Computed values

orthorhombic Ti3Sn
functional: PBE
DOS within ~0.2 eV of EF: 0.954 states/eV per atom

La1 O6 Sr2 Ta1 (P4/mmm)
functional: SevenNet-0 (machine-learned potential)
min. optical phonon freq. at Γ (imag. as negative): -261.2 cm^-1

Ca1 Mn3 Ni1 O8 (R-3m)
functional: r²SCAN
net magnetization: 0.85 μ_B/atom

LaScO3 (P3m1)
functional: r²SCAN
calculated bandgap: 4.01 eV
measured: LaScO3 (Pnma): band gap = 6.0 eV (onset of optical conductivity)

S3 Sb1 Y1 (R3c), 0.5 GPa
functional: MACE-MPA-0 (machine-learned potential)
atomic volume: 27.7 Å³ per atom

Al2PAs (Pmn21)
functional: HSE06
calculated direct band gap: 2.396 eV

Cu1 Mg4 P3 (P-6m2), 1 GPa
functional: LAK
DOS within ~0.2 eV of EF: 0.272 states/eV per atom

Co3 Si4 Ta2 (P-3m1)
functional: LDA
remark: doubtful: it includes the strain energy of another functional's geometry
formation enthalpy: -0.42 eV/atom

Ag1 Ni2 Sn1 (Fm-3m), +3.6% (110) biaxial strain, out-of-plane dimension fixed
functional: PET-OMat-S (machine-learned potential)
E_strained − E_unstrained: 30.93 meV per atom
⟨σ∥⟩ (tension positive): 8.371 GPa

fluorite CaF2, biaxially strained by -1% in the (001) plane
functional: PBE
static dielectric constant ε0: 8.1
measured: unstrained CaF2 (fluorite, Fm-3m): static permittivity = 6.92 (static or low frequency)

Nb1 Se8 V2 W1 (Imm2)
functional: r²SCAN
remark: doubtful: it includes the strain energy of another functional's geometry
formation enthalpy: -0.56 eV/atom

Mo2 Ta1 W2 (C2/m), biaxially strained by +0.8% in the (001) plane
functional: PET-OMat-S (machine-learned potential)
atomic volume: 16.5 Å³ per atom